With r²SCAN, we obtain for tetragonal As1 Fe1 N1 Th1 (P4/nmm) a V/N of 18.1 Å³/atom. With r²SCAN, we obtain for orthorhombic Ge2 Rh1 Y1 (Immm) a total magnetic moment per atom of 0.00 μB/atom. Calculations on tetragonal As1 Bi1 Th1 (I4/mmm) with r2SCAN+rVV10 yield an enthalpy of formation of -1.03 eV/atom. Calculations on rhombohedral Ba2 Bi1 O6 Pa1 (R-3) with DD-r2SCANH with spin-orbit coupling yield a calculated electronic band gap of 4.06 eV. Calculations on monoclinic Ba2 O6 Te1 Zn1 (C2/m) (temperature: 300) with Boltzmann equation in r2SCAN yield a BTE-calculated mean phonon thermal conductivity κph at room temperature using the r²SCAN functional of 1.30 W/(m K). With HSE06, we obtain for hexagonal Ca1 Cu1 P1 (P63/mmc) a calculated minimum direct band gap of 1.38 eV. With the Bethe-Salpeter equation (on r2SCAN's bands), we obtain for monoclinic Cl3 Nb1 S1 (Cm) a lowest singlet exciton binding energy from the Bethe–Salpeter equation of 0.862 eV, a first bright exciton energy above S1 of 297 meV, a total oscillator strength of the first bright excitonic transition of 0.19 per nm³, an oscillator strength f of the lowest-energy bright exciton, maximized over light polarization of 0.6 per nm³ and an energy of the lowest singlet exciton relative to the lowest triplet of 135.4 meV. Calculations on tetragonal P2 Ru2 Y1 (I4/mmm) with PBEsol yield an electrical resistivity of a square nanowire 8 nm wide at room temperature of 20.6 μΩ cm. Calculations on CaRh4Si6 (P-6m2) with r²SCAN yield a total magnetic moment per atom of 0.00 μB/atom. With r²SCAN, we obtain for cubic cesium hexafluorohafnate (Fm-3m) a frequency of the highest optical mode at q = 0 neglecting LO–TO splitting of 586 cm⁻¹, a strongest IR peak wavenumber of 487 cm⁻¹, a relative contribution of the strongest band to the total infrared intensity of 60 %, an IR intensity of the strongest mode of 936 km/mol per formula unit and a total IR intensity per unit volume of 7.99 km/mol per Å³. Calculations on tetragonal Cd1 Hg3 Se1 (P4/nmm) with r2SCAN+rVV10 yield a calculated density of 9.44 g/cm³, an energy relative to competing phases of 141 meV/atom, a cohesive energy (E_coh) of 1.40 eV/atom and a N(EF) of 0.18 per eV per atom. With r2SCAN, of the electrons alone, at long wavelengths, we obtain for hexagonal barium oxide (P63/mmc) an index of refraction of 2.011 and a refractive index anisotropy (Δn) of 0.028. As measured, BaO (Fm-3m) has a refractive index of 1.98 (at 589.3 nm, 293 K). With r²SCAN, we obtain for cubic Mg1 Pd2 Tl1 (Fm-3m) a total magnetic moment per atom of 0.00 μB/atom. With HSE06, we obtain for tetragonal F3 Li1 Ra1 (P4/nmm) a total magnetic moment per atom of 0.00 μB/atom. Calculations on NiH (Fm-3m) (compare: elements) with LDA yield a volume V calculated within the local density approximation (LDA) of 6.00 Å³/atom and an energy of formation ΔEf (DFT-LDA) of -0.219 eV/atom. In experiments on it, the formation enthalpy is -4.4 kJ/mol. Calculations on half-Heusler LiMgBi with HSE06 yield a calculated electronic band gap of 1.07 eV. In the lab, it shows a band gap of 0.4 eV (antifluorite type). With r2SCAN+D4, we obtain for orthorhombic niobium oxynitride (Pmmn) a conduction-band effective mass of 0.48 mₑ. Calculations on trigonal Hf2 N3 Tl1 (P-3m1) with r2SCAN+rVV10 yield a V/N of 14.2 Å³/atom. With HSE06+D3, we obtain for Li2ThP2 (P-3m1) a calculated electronic band gap of 1.61 eV. With r²SCAN, we obtain for CsBa2H2I3 (P4mm) a V/N of 35.9 Å³/atom. Calculations on orthorhombic phosphorus oxynitride (Pnma) with PBEsol yield an enthalpy of formation of -1.19 eV/atom. As measured, PON (alloy, I-42d) has a formation enthalpy of -371.7 kJ/mol (298 K, high-temperature solution calorimetry in sodium molybdate melt). With r²SCAN, we obtain for LiGaGe (P63mc) (remark: only rough, in a semimetal) a second-highest principal plasma energy divided by the highest of 0.77. With r²SCAN, we obtain for tetragonal C5 Ta1 V4 (I4/m) a total magnetic moment per atom of 0.00 μB/atom. Calculations on ThBi3 (Pm-3m) with r2SCAN+rVV10 yield a total magnetic moment per atom of 0.00 μB/atom.